Q: What does PBE+D3 give for Ge1 O6 Si2 in C222, No. 21 (+2.4% uniaxial strain along [100], other dimensions held)?
A: The E(ε) − E(0) is 4.524 meV per atom and the longitudinal stress in uniaxial tension (+) or compression (−) is 4.106 GPa.

Q: What does SevenNet-l3i5 (machine-learned potential) give for C5 Ge1 Si2 in Cm, No. 8?
A: The cell volume per atom is 9.7 Å^3/atom.

Task: estimate the DFT-PBEsol result for Y1 Zn5 in P6/mmm, No. 191.
Answer: mean density of states in a window of roughly ±0.2 eV centred on E_F 0.315 states/eV per atom

Q: What does r²SCAN+rVV10 give for ordered BaZr₀.₅Ti₀.₅O₃ in P4/mmm, No. 123 (+2% uniaxial strain along [001]) (remark: doubtful)?
A: The m_e* is 0.73 m₀.

Task: estimate the PBE0@PBE result for Ga4AlSb5 in I-4.
Answer: theoretical direct gap E_g,dir 1.534 eV
In experiments on Al0.2Ga0.8Sb (alloy, F-43m), the band gap is 0.94 eV (300 K, cast ingot, p-type 8.6e17 to 2.8e18 cm-3, optical).

Q: What does DFT-PBE give for As1 Co1 V1 in Pnma, No. 62?
A: The unit-cell edge length a is 6.023 Å, the b-axis lattice constant is 3.727 Å and the c-axis length is 6.912 Å.

Q: What does DFT-PBEsol give for Al4 Ir1 Pt3 in R3, No. 146?
A: The mean density of states in a window of roughly ±0.2 eV centred on E_F is 0.453 states/eV per atom.

Task: estimate the DFT-r2SCAN result for a freestanding sheet of C (+2% uniaxial strain in its plane, at right angles to a shortest lattice vector, other dimensions held).
Answer: work function φ 4.35 eV

Q: What does DFT-PBE give for ordered Sn₀.₅GeSi₁.₅N₄ in Pm, No. 6 (+2.4% biaxial strain in the (010) plane)?
A: The longest center-to-vertex distance in the Sn coordination polyhedron is 2.054 Å and the strain perpendicular to the (010) plane is -0.793 %.

Task: estimate the SevenNet-l3i5+D3(BJ) (machine-learned potential) result for O2 Pb1 Sn1 in P4mm, No. 99 (+2% uniaxial strain along [001]).
Answer: E(ε) − E(0) 0.792 meV per atom and longitudinal stress in uniaxial tension (+) or compression (−) 0.671 GPa

Q: What does DFT-PBE give for ilmenite-type NaNbO₃ in R3̄, No. 148 (remark: doubtful)?
A: The m_e* is 2.21 m₀.

Task: estimate the PET-OMat-S+D3(BJ) (machine-learned potential) result for Ag1 Hf2 Ir1 Sn2 in R3m, No. 160.
Answer: lowest zone-center optical phonon frequency (negative if imaginary) 67.54 1/cm

Q: What does SevenNet-0 (machine-learned potential) give for LiScO2 in Pnma?
A: The VRH shear modulus G is 40.31 GPa, the VRH Young's modulus is 104.9 GPa, the Poisson's ratio (Voigt–Reuss–Hill average) is 0.301, the longitudinal wave speed c_L in a polycrystal is 6.989 km s⁻¹, the speed of sound (shear waves, polycrystal) is 3.731 km s⁻¹ and the Debye characteristic temperature from elastic data is 541.6 K.

Task: estimate the DFT-PBE result for paraelectric LiNbO₃ in R3̄c, No. 167.
Answer: formation enthalpy -2.59 eV atom⁻¹
As measured, LiNbO3 (hexagonal, R3c) has a formation enthalpy of -1365.2 kJ/mol, or -2.8299 eV/atom (298 K).

Q: What does DFT-PBEsol give for ordered InTe₀.₅S₀.₅ in Ima2, No. 46 (+2.4% biaxial strain in the (001) plane)?
A: The cell volume per atom is 28.6 Å^3/atom.

Task: estimate the SevenNet-0 (machine-learned potential) result for Al4 Cd1 Cu1 O8 in F4̄3m, No. 216.
Answer: cell volume per atom 10.3 Å^3/atom

Task: estimate the DFT-PBEsol result for K2 Nb1 O6 Sb1 in Pmm2, No. 25 (-1% biaxial strain in the (100) plane).
Answer: E(ε) − E(0) 3.042 meV per atom and ⟨σ_∥⟩ (tension positive) -3.908 GPa

Q: What does DFT-PBEsol give for Ni1 Pd1 Si2 in Pmc2₁, No. 26 (-2.4% uniaxial strain along [100], other dimensions held) (remark: doubtful)?
A: The E(ε) − E(0) is 5.627 meV per atom.

Task: estimate the PW91 result for ordered Sc₀.₅In₀.₅N in Pmmn, No. 59 (remark: doubtful).
Answer: hole effective mass m_h* harmonically averaged over directions 0.596 m₀

Q: What does PW91 give for Sr2Ag2CTe in P-6m2 (remark: doubtful: it includes the strain energy of another functional's geometry)?
A: The formation enthalpy is -0.01 eV atom⁻¹.

Q: What does DFT-PBE give for Mo1 Si8 V1 W2 in P2/m, No. 10?
A: The mean density of states in a window of roughly ±0.4 eV centred on E_F is 0.255 states/eV per atom.

Q: What does HSE06@PBE give for tetragonal ZrO₂ (+1.5% shear strain between [001] and [100])?
A: The theoretical band gap E_g is 6.06 eV.
As measured, unstrained ZrO2 (tetragonal, P42/nmc) has a band gap of 5.8 eV.

Task: estimate the GW (G0W0@PBE) result for ScInO3 in R3c.
Answer: theoretical band gap E_g 4.25 eV

Q: What does rigid-ion Morse (force field) give for O2 Si1 in C2/c, No. 15 (remark: doubtful: it relaxed to a cell whose proportions differ from the given one's by over 8%)?
A: The cell volume per atom is 13.3 Å^3/atom.
Experimentally, it has a volume of 17.22 Å³/atom (diffraction).

Q: What does PBEsol+D3 give for SnMgO2 in P4mm?
A: The m_e* is 0.49 m₀.

Task: estimate the DFT-PBEsol result for ordered KCl₀.₈Br₀.₂ in R3̄m, No. 166.
Answer: cell volume per atom 31.3 Å^3/atom

Q: What does DFT-PBE give for Al1 In2 O6 Sc1 in Cm, No. 8 (-3% uniaxial strain along [100], other dimensions held)?
A: The m_e* is 0.31 m₀.

Task: estimate the DFT-PBEsol result for Al1 In1 S3 in P6₃/mmc, No. 194 (+0.5% uniaxial strain along [11-20]).
Answer: theoretical band gap E_g 1.11 eV

Task: estimate the DFT-r2SCAN result for ordered InP₀.₅As₀.₅ in Ima2, No. 46.
Answer: m_e* 0.04 m₀

Q: What does DFT-PBEsol give for HgZnS2 in P63mc (+6.75% shear strain between [1-100] and [0001])?
A: The m_e* is 0.06 m₀.

Task: estimate the DFT-HSE06 result for Al2 N3 Y1 in P2₁/m, No. 11 (on the lattice of YSc2N3).
Answer: theoretical direct gap E_g,dir 3.232 eV

Q: What does DFT-PBEsol give for cubic HfO₂?
A: The theoretical density is 10.93 g/cm³, the mean nearest-neighbour (NN) spacing is 2.182 Å, the unit-cell edge length a is 5.039 Å and the shortest interatomic distance involving Hf is 2.182 Å.
In the lab, HfO2 (Fm-3m) shows a density of 10.3 g/cm³ (fluorite, high-temperature phase) and a = 5.11 Å (cubic).